Computed values

Experiment gives HfO2 (P21/c) a volume of 11.53 Å³/atom (diffraction).
Q: What does DFT (LDA) give for ferroelectric orthorhombic hafnium oxide?
A: The volume is 10.7 Å³/atom.

Q: What does DFT-PBEsol give for Co₂P₂Ta (P3̄m1)?
A: The phonon-limited resistivity at 300 K is 20.3 μΩ cm.

Q: What does LAK give for ordered K₂S₀.₅Se₀.₅ (P4/mmm)?
A: The energy of formation is -1.29 eV/atom.

Task: estimate the OFR2 result for AuSnAs (R3m).
Answer: energy of formation 0.03 eV/atom

Task: estimate the DFT (LDA) result for AgFeSb (P4/nmm).
Answer: density of states within about 0.2 eV of the Fermi level 0.602 states/eV per atom, spin polarisation near the Fermi level -32.13 % and largest spin moment on one atom 2.400 μB

Q: What does r2SCAN+rVV10 give for CdPb₄STe₄ (R3m) (+3.6% shear strain between [11-20] and [1-100])?
A: The computed band gap is 0.68 eV.

Q: What does DFT-PBEsol give for Mg₂O₃Zn (Immm)?
A: The volume is 9.5 Å³/atom.

Q: What does DFT-r2SCAN give for SrMoF6 (I4/m) (-2% uniaxial strain along [110])?
A: The net moment is 0.25 μB/atom.

Task: estimate the DFT (LDA) result for KAgCdSeS (P-1).
Answer: computed band gap 1.54 eV

Q: What does DFT-r2SCAN give for ordered ZnSnS₁.₅Se₀.₅ (Cm) (remark: doubtful: it relaxed to a cell whose proportions differ from the given one's by over 8%)?
A: The lowest optical phonon at the zone centre (negative if imaginary) is 29.82 cm⁻¹, the mean electronic relative permittivity is 5.966 and the long-wavelength refractive index (mean over directions) is 2.442.

Task: estimate the BLYP result for CuMoPt (P6̄m2).
Answer: energy of formation -0.09 eV/atom

Q: What does DFT (LDA) give for ScGaN2 (P4/nmm)?
A: The volume is 10.1 Å³/atom.

Task: estimate the DFT-PBEsol result for CaPt4Ag (F-43m).
Answer: phonon-limited resistivity at 300 K 27.8 μΩ cm

Q: What does HISS+SOC give for ordered In₀.₅Al₀.₅Sb₀.₁₂₅As₀.₈₇₅ (R3m)?
A: The volume is 25.9 Å³/atom.

Task: estimate the DFT (LDA) result for ordered InAs₀.₂₅Sb₀.₇₅ (P3m1).
Answer: lowest optical phonon at the zone centre (negative if imaginary) 28.45 cm⁻¹

Task: estimate the vdW-DF result for Nb₅Ta₂ (I4/mmm).
Answer: density of states within about 0.2 eV of the Fermi level 1.561 states/eV per atom

Q: What does rVV10 give for GeSc₂ (P3̄m1)?
A: The elastic constant C44 is 10.76 GPa.

Task: estimate the DFT (LDA) result for Hg₂Mg₃Se₆Zn (P3m1).
Answer: computed smallest direct gap 0.246 eV

Q: What does DFT-PBEsol give for ordered Mg₀.₂₅Hg₀.₅Zn₀.₂₅Te (R3m)?
A: The volume is 32.5 Å³/atom.

Task: estimate the MS-PBEl result for Mg₂Se₄Sn (I4̄2m).
Answer: mean electron mass 0.34 m_e

Q: What does DFT-PBEsol give for CuIO₆Sr (P312) (+1.5% uniaxial strain along [1-100])?
A: The volume is 13.6 Å³/atom.

Q: What does PET-OMAD-S (machine-learned potential) give for AgSb₂Ti₆ (P6̄2m)?
A: The elastic constant C44 is 65.96 GPa, the Poisson's ratio (Hill average) is 0.328, the longitudinal speed of sound in a polycrystal is 5.255 km/s, the transverse speed of sound in a polycrystal is 2.660 km/s and the elastic Debye temperature is 339.6 K.

Task: estimate the r2SCAN+SOC result for ordered W₃Ge₀.₅Si₀.₅ (Pm3̄).
Answer: volume 15.1 Å³/atom

Q: What does DFT-HSE06 give for N₂TaTi (Pmma)?
A: The computed band gap is 0.00 eV.

Task: estimate the DFT-PBEsol result for HfSi₆W₂ (C222).
Answer: bulk modulus 199 GPa

Q: What does DFT-PBEsol give for Cu₃GeMg₂ (R3̄m)?
A: The phonon-limited resistivity at 300 K is 8.1 μΩ cm.

Task: estimate the rMS-RPBEl result for Cu₂MnS₄Sb (I4̄2m).
Answer: volume 21.2 Å³/atom

Task: estimate the DFT-r2SCAN result for Au₂Ge₂ScY (P3m1) (+0.8% biaxial strain in the (0001) plane).
Answer: strain normal to the (0001) plane -0.671 %

Task: estimate the DFT-r2SCAN result for KO₂Tl (R3̄m).
Answer: volume 15.7 Å³/atom

Q: What does AK13 give for CaSnC4N4S4 (C2)?
A: The mean electronic relative permittivity is 3.496 and the long-wavelength refractive index (mean over directions) is 1.870.

Q: What does TM give for CdKSb (P6₃/mmc)?
A: The hole mass (harmonic mean over directions) is 0.075 m_e.

Q: What does SG4 give for ordered Ge₀.₆₂₅Si₀.₃₇₅ (Cm)?
A: The energy of formation is 0.02 eV/atom.